DFT results

## KScSn2O6 (space group Amm2, No. 38)
SevenNet-l3i5 (machine-learned potential) results
remark: without LO-TO splitting
highest-frequency Γ mode without LO–TO splitting: 718 cm⁻¹

## omega-Ti, +1% axial strain along [11-20] at fixed cross-section
spline MEAM (force field) results
remark: without LO-TO splitting
highest-frequency Γ mode without LO–TO splitting: 212 cm⁻¹

## ZrWSe2S2 (space group P3m1, No. 156)
GFN1-xTB (tight binding) results
remark: doubtful: it relaxed to a cell whose proportions differ from the given one's by over 8%; without LO-TO splitting
highest-frequency Γ mode without LO–TO splitting: 377 cm⁻¹

## BiVO4 (space group P-4m2)
PET-OMAD-S (machine-learned potential) results
remark: without LO-TO splitting
highest-frequency Γ mode without LO–TO splitting: 553 cm⁻¹
observed: BiVO4 (monoclinic, C2/c): highest zone-centre phonon 825 cm⁻¹ (powder, Raman spectroscopy)

## CdHg4SeTe4 (space group R-3m, No. 166)
MACE-MPA-0 (machine-learned potential) results
remark: without LO-TO splitting
highest-frequency Γ mode without LO–TO splitting: 94 cm⁻¹

## 3R-WS2
DFT (LDA) results
remark: without LO-TO splitting
highest-frequency Γ mode without LO–TO splitting: 437 cm⁻¹
observed: WS2 (P63/mmc): highest zone-centre phonon 438.3 cm⁻¹ (powder, 300 K, infrared reflectance)

## chalcopyrite CuGaSe2
SevenNet-0 (machine-learned potential) results
remark: without LO-TO splitting
highest-frequency Γ mode without LO–TO splitting: 217 cm⁻¹
observed: highest zone-centre phonon 273 cm⁻¹ (chalcopyrite, single crystal, E mode, Raman)

## In2GaSb3 (space group P-3m1, No. 164)
MACE-MPA-0 (machine-learned potential) results
remark: without LO-TO splitting
highest-frequency Γ mode without LO–TO splitting: 102 cm⁻¹

## In4SbAs3 (space group P-43m), +3% biaxial strain in the (001) plane
MACE-MPA-0 (machine-learned potential) results
remark: without LO-TO splitting
highest-frequency Γ mode without LO–TO splitting: 194 cm⁻¹

## CsSnF3 (space group Pm-3m)
PET-OMat-S+D3(BJ) (machine-learned potential) results
remark: without LO-TO splitting
highest-frequency Γ mode without LO–TO splitting: 112 cm⁻¹

## MgZnO2 (space group R-3m, No. 166), -2% [0001] uniaxial strain
DFT-r2SCAN results
remark: without LO-TO splitting
highest-frequency Γ mode without LO–TO splitting: 639 cm⁻¹

## Na2MgZnAs2 (space group P-4m2, No. 115), +1% equibiaxial strain in (001)
DFT-PBEsol results
remark: without LO-TO splitting
highest-frequency Γ mode without LO–TO splitting: 301 cm⁻¹

## VS2, sheet, uniaxial strain of +3% in the sheet plane, transverse to the shortest primitive vector
DFT-PBEsol results
remark: without LO-TO splitting
highest-frequency Γ mode without LO–TO splitting: 442 cm⁻¹

## cubic diamond (C)
DFT-PBE results
remark: without LO-TO splitting
highest-frequency Γ mode without LO–TO splitting: 1291 cm⁻¹
observed: highest zone-centre phonon 1332 cm⁻¹ (diamond, single crystal, Raman)

## Hg3Sb (space group Pm-3m, No. 221)
PET-OMat-S (machine-learned potential) results
remark: without LO-TO splitting
highest-frequency Γ mode without LO–TO splitting: 75 cm⁻¹

## LaTaO4 (space group P2/c, No. 13), +0.5% [001] uniaxial strain
DFT-r2SCAN results
remark: without LO-TO splitting
highest-frequency Γ mode without LO–TO splitting: 793 cm⁻¹
observed: unstrained LaTaO4 (P21/c): highest zone-centre phonon 832 cm⁻¹ (polycrystal, 97.5% dense, infrared reflectivity fit)